DFT results

formula; space group; experiment; theory; formation energy [eV per atom]
Zn3As2; P42/nmc; formation enthalpy = -136 kJ/mol; LAK; -0.3
TiFe; Pm-3m; formation enthalpy = -45 kJ/mol, or -0.233 eV per atom (at 298 K, by solution calorimetry); OFR2; -0.4
tetragonal SrC2; -; formation enthalpy = -84.5 kJ/mol (tetragonal, 298 K); OFR2; -0.1
chalcopyrite CdGeAs2; -; formation enthalpy = -64.8 kJ/mol; RPBE; -0.1
Co2VGa; Fm-3m; formation enthalpy = -113 kJ/mol (at 298 K, by direct synthesis calorimetry); LAK; -0.2
iseite (Mn2Mo3O8); -; -; PBE; -1.8
TlAgTe2; I-4m2; formation enthalpy = -62.1 kJ/mol, or -0.1609 eV/atom (298 K, EMF); r²SCAN+rVV10; 0.0
full-Heusler Ru2VGe; -; -; vdW-DF2; -0.2
D022 VAl3; I4/mmm; formation enthalpy = -111 kJ/mol, or -0.288 eV per atom (at 298 K, by calorimetry); PET-OMATPES (a learned potential that was trained on r²SCAN), at its own relaxed structure and not DFT's; -0.3
cubic KZnF3; -; -; PBE; -2.5
columbite-type CaNb2O6; -; formation enthalpy = -2675.2 kJ/mol (298 K); rev-vdW-DF2; -3.0
NaH; Fm-3m; formation enthalpy = -13.7 kcal/mol (rock-salt, 298 K); vdW-DF2; -0.4
CeMoO4Cl; Pc; -; optB88-vdW; -2.7
GdFeO3; Pnma; formation enthalpy = -2.83 eV/atom (compiled experimental thermochemistry); RPBE; -2.2
antifluorite Li2Te; Fm-3m; formation enthalpy = -85 kcal/mol (298 K); PET-OMATPES (a learned potential that was trained on r²SCAN), at its own relaxed structure and not DFT's; -1.2
half-Heusler MnNiSb; -; -; rev-vdW-DF2; -0.2
L21 Pd2ZrAl; -; -; PBEsol; -0.8
FeBr2; P-3m1; formation enthalpy = -248.9 kJ/mol, or -0.8599 eV/atom (298.15 K, solution calorimetry); PBE; -0.4
BaYb2CuO5; Pnma; -; PBE0; -2.7
tetragonal Nb5Ge3; -; -; PBEsol; -0.6
tetragonal PbTiO3; P4mm; formation enthalpy = -2.4847 eV/atom (macedonite, 298.15 K); r²SCAN, corrected for spin-orbit coupling; -2.5
NaInTe2; I4/mcm; -; vdW-DF3-opt2; -0.6
PrFe4P12; Im-3; -; BLYP; -0.4
alpha-As2Te3; -; formation enthalpy = -37.7 kJ/mol, or -0.0781 eV/atom (monoclinic, 298.15 K); HSEsol; 0.0
rock-salt CaS; Fm-3m; formation enthalpy = -480 kJ/mol (298 K); HSE06+D3; -2.5
antifluorite Li2S; -; formation enthalpy = -441.4 kJ/mol, or -1.525 eV/atom (298.15 K); BEEF-vdW, with its ensemble's spread; -1.4
CsTmCdTe3; Cmcm; -; vdW-DF2; -1.1
PtHg2; P4/mmm; formation enthalpy = -5.5 kcal/mol, or -0.0795 eV/atom; SCAN; -0.1
Mn3Sn; P63/mmc; -; HSE06; 0.0
CsCl-type YRh; -; formation enthalpy = -152 kJ/mol (298 K, high temperature calorimetry); MS2; -0.8
ZrSiS; P4/nmm; -; HSEsol; -1.4
NZP-type RbTi2(PO4)3; -; -; optB86b-vdW; -2.7